Benchmark for garnet-type Na3Li3Cr2F12

### Volume
| source | value | notes |
|---|---|---|
| r2SCAN+U | 11.47 Å³/atom | calculated |
| lab | 11.71 Å³/atom | diffraction |

### Density
| source | value | notes |
|---|---|---|
| r2SCAN+U | 3.05 g/cm³ | calculated |
| lab | 2.99 g/cm³ | garnet, powder, experimental density, not X-ray |